Computed values

Q: What does DFT-PBEsol give for rocksalt zirconium(III) nitride (under biaxial strain of +3% in the (111) plane)?
A: The ρ_ph(300 K) in the ab plane is 13.23 uOhm cm, the e-ph resistivity at room temperature (I ∥ c) is 12.35 uOhm cm, the electron-phonon mass enhancement parameter λ is 0.713 and the 300 K electron mean free path is 5.638 nm.
In the lab, unstrained ZrN (Fm-3m) shows a resistivity of 21.1 μΩ cm (298 K), a resistivity of 13.5 μΩ cm (298 K, conductivity) and an electron–phonon coupling constant of 0.627 (by McMillan's formula from the critical temperature).

Task: estimate the DFT (r2SCAN) result for intermetallic AgCu3Ga2 (space group P3m1).
Answer: ρ_ph(300 K) in the ab plane 7.786 uOhm cm, e-ph resistivity at room temperature (I ∥ c) 9.228 uOhm cm, electron-phonon mass enhancement parameter λ 0.481 and 300 K electron mean free path 10.76 nm

Q: What does DFT (r2SCAN) give for intermetallic BaCaMgAu2 (space group I-4m2)?
A: The ρ_ph(300 K) in the ab plane is 35.22 uOhm cm, the e-ph resistivity at room temperature (I ∥ c) is 40.23 uOhm cm, the electron-phonon mass enhancement parameter λ is 0.459 and the 300 K electron mean free path is 5.598 nm.

Task: estimate the DFT-PBEsol result for SrAuGa3 (space group I4mm) (on the lattice of SrNiGa3).
Answer: ρ_ph(300 K) in the ab plane 13.14 uOhm cm, e-ph resistivity at room temperature (I ∥ c) 16.86 uOhm cm, electron-phonon mass enhancement parameter λ 0.434 and 300 K electron mean free path 9.636 nm

Q: What does DFT (r2SCAN) give for intermetallic TaNb2Au3 (space group P4/mmm)?
A: The ρ_ph(300 K) in the ab plane is 12.30 uOhm cm, the e-ph resistivity at room temperature (I ∥ c) is 22.81 uOhm cm, the electron-phonon mass enhancement parameter λ is 0.516 and the 300 K electron mean free path is 6.184 nm.

Task: estimate the DFT (r2SCAN) result for intermetallic HfTiWPd (space group P4mm).
Answer: ρ_ph(300 K) in the ab plane 15.49 uOhm cm, e-ph resistivity at room temperature (I ∥ c) 26.88 uOhm cm, electron-phonon mass enhancement parameter λ 0.383 and 300 K electron mean free path 7.442 nm

Q: What does DFT-PBEsol give for intermetallic MgCd5 (space group P-62m)?
A: The ρ_ph(300 K) in the ab plane is 12.31 uOhm cm, the e-ph resistivity at room temperature (I ∥ c) is 8.977 uOhm cm, the electron-phonon mass enhancement parameter λ is 0.408 and the 300 K electron mean free path is 13.54 nm.

Task: estimate the DFT (r2SCAN) result for intermetallic Y2Pt3NiAl2 (space group P3m1).
Answer: ρ_ph(300 K) in the ab plane 17.41 uOhm cm, e-ph resistivity at room temperature (I ∥ c) 32.16 uOhm cm, electron-phonon mass enhancement parameter λ 0.341 and 300 K electron mean free path 7.630 nm

Q: What does DFT (r2SCAN) give for intermetallic YCuAu4 (space group R3m)?
A: The ρ_ph(300 K) in the ab plane is 69.97 uOhm cm, the e-ph resistivity at room temperature (I ∥ c) is 79.00 uOhm cm, the electron-phonon mass enhancement parameter λ is 0.931 and the 300 K electron mean free path is 2.749 nm.

Q: What does DFT-PBEsol give for W2C (tungsten hemicarbide) (space group P-31m)?
A: The ρ_ph(300 K) in the ab plane is 39.18 uOhm cm, the e-ph resistivity at room temperature (I ∥ c) is 38.02 uOhm cm, the electron-phonon mass enhancement parameter λ is 0.929 and the 300 K electron mean free path is 2.705 nm.
In the lab, W2C (hexagonal) shows a resistivity of 81 μΩ cm.

Task: estimate the DFT (r2SCAN) result for Ti6BP2 (space group P-62m).
Answer: ρ_ph(300 K) in the ab plane 68.76 uOhm cm, e-ph resistivity at room temperature (I ∥ c) 11.40 uOhm cm, electron-phonon mass enhancement parameter λ 0.120 and 300 K electron mean free path 12.27 nm

Q: What does DFT-PBEsol give for Co2CaGeP (space group I4mm) (constrained to the SrCo2GeP lattice)?
A: The ρ_ph(300 K) in the ab plane is 33.57 uOhm cm, the e-ph resistivity at room temperature (I ∥ c) is 29.70 uOhm cm, the electron-phonon mass enhancement parameter λ is 0.396 and the 300 K electron mean free path is 5.292 nm.